DFT results

HSE06 hybrid DFT run on monoclinic H4NiO2Br2 (C2/m) finished: volume per atom = 15.2 A^3/atom
DFT (PBEsol) run on NiPt2Cu (Pmmm) (remark: without LO-TO splitting) finished: highest phonon wavenumber at q = 0 (without LO–TO splitting) = 244 cm^-1
DFT (PBEsol) run on hexagonal ordered Cd2PdGa0.5Al0.5 (P-6m2) finished: frequency of the lowest Γ-point optical mode (negative values denote imaginary frequencies) = 65.48 cm^-1, ρph(300 K) in the ab plane = 6.415 μΩ-cm, e-ph resistivity at room temperature (I ∥ c) = 19.29 μΩ-cm, dimensionless electron–phonon coupling λel-ph = 0.268, electronic mean free path at room temperature = 17.30 nm
DFT (PBEsol) run on rhombohedral HfV2MoO6 (R3) (remark: doubtful) finished: volume per atom = 10.7 A^3/atom
PET-OMAD-S (machine-learned potential) run on cubic TaRuAs (F-43m) finished: bulk modulus B0 = 166 GPa
DFT (PBEsol) run on hexagonal Ti (P6/mmm), +0.75% uniaxial strain along [0001] finished: volume per atom = 16.5 A^3/atom; vs observed: unstrained Ti (P63/mmc): volume 17.64 Å³/atom (diffraction)
DFT (PBEsol) run on tetragonal ordered Cd0.5Zn0.5SiAs2 (I-4), +2% biaxial strain in the (100) plane, other dimensions held (remark: without LO-TO splitting) finished: highest phonon wavenumber at q = 0 (without LO–TO splitting) = 369 cm^-1
Stillinger-Weber (force field) run on Cd3HgZn2Te6 (Cm) finished: G_VRH = 19.15 GPa, E_Hill = 50.46 GPa, Poisson's ratio (Hill) = 0.317, longitudinal wave speed cL in a polycrystal = 3.393 km/s, aggregate shear-wave velocity VS = 1.756 km/s, Debye characteristic temperature from elastic data = 184.4 K